Calculated properties

* KPtAs (space group P63/mmc, no. 194): r2SCAN magnetization M 0.00 μ_B/atom
* ZrFeSi2 (space group Cmce, no. 64): r2SCAN shear modulus G 105 GPa, elastic modulus (E) 251 GPa
* Dy2S3 (space group Pnma): r2SCAN average volume per atom 21.5 Å^3/atom [experiment: volume 21.38 Å³/atom (diffraction)]
* aluminium diboride (AlB2) (space group P6/mmm, no. 191): r2SCAN magnetization M 0.00 μ_B/atom
* CeRhIn (space group P-62m, no. 189): r2SCAN (remark: the magnetic order is undecided) maximum local magnetic moment 0.84 Bohr magnetons, net magnetization 0.16 T, abs(P(E_F)) 52 %, min(E_non-FM) − E_FM 1 meV per magnetic atom
* Ta3SnC (space group Cmcm, no. 63): RPBE (remark: −1.82 eV on another face) adsorption energy of atomic nitrogen at the GGA-RPBE level -3.05 eV
* AgBS2 (space group I-42d, no. 122), Bi dopant on a S site: r²SCAN, against HSE06's band edges E_C − E_D 2.15 eV, energy of the defect's acceptor level (E_VBM = 0) 1.80 eV, trap depth of the deepest defect level, relative to the nearest band edge 1.21 eV
* lead aluminate (PbAl2O4) (space group Ama2, no. 40), neutral missing O atom, oxygen-rich environment: r2SCAN formation energy 6.06 eV
* Cu16Al32F (space group Fmmm), no spin: r2SCAN D_calc 4.48 g cm⁻³, crystal binding energy relative to isolated atoms 3.86 eV/atom, N(E_F) 0.286 per eV per atom
* CaZnSiO4·H2O (space group Cc): PBEsol K_0 95 GPa
* ordered BeSnSb0.5P1.5 (space group C2, no. 5): r2SCAN average volume per atom 21.7 Å^3/atom
* ZnAlAsS (space group Pmn21, no. 31): HSE06 average volume per atom 21.4 Å^3/atom
* Cu6Zn2Ge (space group P-1, no. 2): r2SCAN D_calc 8.76 g cm⁻³, formation energy with respect to competing phases 44 meV per atom, crystal binding energy relative to isolated atoms 3.38 eV/atom, N(E_F) 0.26 per eV per atom
* Mg2CdTeSe2 (space group Cmc21, no. 36), (110)-oriented surface: RPBE adsorption energy of atomic hydrogen at the GGA-RPBE level 1.51 eV
* Cu7Ag (space group Pmmm, no. 47): BEEF-vdW enthalpy of formation 0.04 eV/atom
* ZnGa2GeN4 (space group I-42m, no. 121): DD-r²SCANH with spin-orbit coupling calculated band gap E_g 3.43 eV [experiment: ZnGa2GeN4 (alloy, P63mc): band gap 3.02 eV]
* Zr3BiN (space group Cmcm): r2SCAN shear modulus G 53 GPa, elastic modulus (E) 141 GPa
* CaYIO6 (space group P-31c), (0001) surface: r2SCAN IP 6.80 eV
* KIn5S8 (space group C2/m, no. 12): HSE06 calculated min. direct gap 2.51 eV, calculated band gap including spin-orbit coupling 2.39 eV
* Ho3Cu3Sb4 (space group I-43d, no. 220): r2SCAN K_0 85 GPa
* Ga4V2O9 (space group P-3c1, no. 165): HSE06 magnetization M 0.00 μ_B/atom
* VCr2C (space group Cmcm, no. 63), (112)-oriented surface, spin-restricted: r2SCAN work function 4.54 eV
* ilmenite-type zinc tin trioxide (space group R-3, no. 148): the study of doping limits (r²SCAN, against HSE06's band edges) n-type Fermi-level pinning position below the conduction band edge -0.63 eV, p-type doping limit above the VBM 2.04 eV
* Sc4NiIr3 (space group I4/mmm, no. 139), (103)-oriented surface: r2SCAN surface energy γ 1.98 J/m2